{"formula": "hexagonal HfN", "sg": "P63/mmc, no. 194", "measured": "HfN (Fm-3m): resistivity = 33 μΩ cm (295 K, handbook value)", "xc": "r2SCAN", "electron-phonon resistivity at 300 K [uOhm cm]": 31}
{"formula": "hexagonal ZrNbTlC", "sg": "P-6m2, no. 187", "xc": "PBEsol", "electron-phonon resistivity at 300 K [uOhm cm]": 36}
{"formula": "orthorhombic Th3Al3Si", "sg": "Imm2, no. 44", "xc": "PBEsol", "electron-phonon resistivity at 300 K [uOhm cm]": 44}
{"formula": "trigonal LaY2Ag3", "sg": "P-3m1, no. 164", "xc": "r2SCAN", "electron-phonon resistivity at 300 K [uOhm cm]": 32}
{"formula": "cubic MgAgSb", "sg": "F-43m, no. 216", "xc": "r2SCAN", "electron-phonon resistivity at 300 K [uOhm cm]": 33}
{"formula": "tetragonal ZrTi3As2", "sg": "I4/mmm, no. 139", "xc": "r2SCAN", "electron-phonon resistivity at 300 K [uOhm cm]": 24}
{"formula": "hexagonal ScNbB4", "sg": "P6/mmm, no. 191", "xc": "r2SCAN", "electron-phonon resistivity at 300 K [uOhm cm]": 8}
{"formula": "cubic CaCd3", "sg": "Pm-3m, no. 221", "xc": "PBEsol", "electron-phonon resistivity at 300 K [uOhm cm]": 16}